{"compound": "MgNiTi2O6", "space_group": "R3", "system": "P = 7.5 GPa", "method": "GGA-PBEsol", "maximum local spin moment [μB]": 1.469}
{"compound": "TiBr3", "system": "sheet", "method": "GGA-PBEsol", "maximum local spin moment [μB]": 0.790}
{"compound": "TiV2RuO6", "space_group": "R3", "method": "r2SCAN+rVV10", "maximum local spin moment [μB]": 1.882}
{"compound": "KNaMn2O3", "space_group": "P2_12_12_1", "method": "r²SCAN", "maximum local spin moment [μB]": 4.370}
{"compound": "Sc2FeO3S", "space_group": "P-6m2", "system": "AFM stacking of FM (10-10) layers", "method": "GGA-PBE", "maximum local spin moment [μB]": 3.341}
{"compound": "LaCr7O12", "space_group": "C2/m", "method": "PBE+U", "maximum local spin moment [μB]": 3.060}
{"compound": "Na2LiNi3O6", "space_group": "P-1", "system": "-1.5% equibiaxial strain in (010)", "method": "HSE", "maximum local spin moment [μB]": 0.878}
{"compound": "Mn2AsPO6", "system": "sheet", "method": "HSE03", "remark": "not the ground state", "maximum local spin moment [μB]": 4.554}
{"compound": "vanadium disulfide", "system": "two-dimensional crystal", "method": "r²SCAN", "maximum local spin moment [μB]": 1.006}
{"compound": "SrMnO3", "space_group": "Pm-3m", "observed": "ordered moment = 2.6 μB (cubic, for Mn, 77 K)", "method": "HSE", "remark": "not the ground state", "maximum local spin moment [μB]": 2.757}
{"compound": "Cr2OSI2", "space_group": "Pmm2", "method": "LDA+U", "maximum local spin moment [μB]": 3.078}
{"compound": "ZrVF6", "space_group": "Fm-3m", "method": "GGA-PBE", "maximum local spin moment [μB]": 2.158}
{"compound": "Y2MnSe4", "space_group": "P3m1", "system": "P = 1.5 GPa", "method": "GGA-PBE", "maximum local spin moment [μB]": 4.128}
{"compound": "Cs2Na4Ni2O5", "space_group": "P4_2/mnm", "method": "r²SCAN", "maximum local spin moment [μB]": 1.350}
{"compound": "Ca3Co2Pt2P4", "space_group": "P-3m1", "method": "GGA-PBE", "maximum local spin moment [μB]": 0.180}
{"compound": "CsAgCoF4", "space_group": "P2_1/c", "method": "PBE+U", "maximum local spin moment [μB]": 2.740}
{"compound": "KLiFeO2", "space_group": "Cccm", "method": "PBE+U", "maximum local spin moment [μB]": 3.640}
{"compound": "MnHgSSe", "space_group": "P3m1", "system": "P = 0.5 GPa", "method": "GGA-PBE", "maximum local spin moment [μB]": 4.795}
{"compound": "MnBiS2Cl", "space_group": "C2/m", "method": "PBE+U", "maximum local spin moment [μB]": 4.550}
{"compound": "MgNiO2", "space_group": "C2/m", "system": "-0.75% equibiaxial strain in (001)", "method": "HSE", "maximum local spin moment [μB]": 1.726}
{"compound": "BiMnPbO5", "space_group": "C2/m", "method": "r²SCAN", "maximum local spin moment [μB]": 1.740}
{"compound": "Co2WCrO8", "space_group": "P2", "method": "GGA-PBE", "maximum local spin moment [μB]": 1.841}
{"compound": "BiVSe4", "space_group": "P-6m2", "method": "HSE", "maximum local spin moment [μB]": 1.379}
{"compound": "Cd3MnTe4", "space_group": "Pmm2", "system": "+4.5% equibiaxial strain in (001)", "method": "GGA-PBE", "maximum local spin moment [μB]": 4.121}
{"compound": "Y2Fe2O5", "space_group": "Pbam", "method": "r²SCAN", "maximum local spin moment [μB]": 3.540}
{"compound": "manganese iodide", "system": "two-dimensional crystal", "method": "r²SCAN", "maximum local spin moment [μB]": 4.491}
{"compound": "copper cobalt tin selenide", "space_group": "C2", "system": "+3% equibiaxial strain in (001)", "method": "GGA-PBEsol", "maximum local spin moment [μB]": 2.053}
{"compound": "spinel cadmium chromium selenide", "space_group": "Fd-3m", "method": "HSE", "maximum local spin moment [μB]": 3.179}
{"compound": "LiCrAsBr", "space_group": "P3m1", "method": "HSEsol", "maximum local spin moment [μB]": 3.370}
{"compound": "nickel phosphorus trisulfide", "space_group": "C2/m", "observed": "ordered moment = 1.05 μB (monoclinic layered honeycomb, for Ni, quoted from earlier experiment)", "method": "r²SCAN", "maximum local spin moment [μB]": 1.382}
{"compound": "Cd3MnAs2I2", "space_group": "P3m1", "system": "moments aligned ferromagnetically", "method": "HSE", "maximum local spin moment [μB]": 4.469}
{"compound": "Li2CrF6", "space_group": "P4_2/mnm", "system": "uniaxial ε_[001] = +1%, ε_⊥ = 0", "method": "vdW-DF-C09", "maximum local spin moment [μB]": 1.837}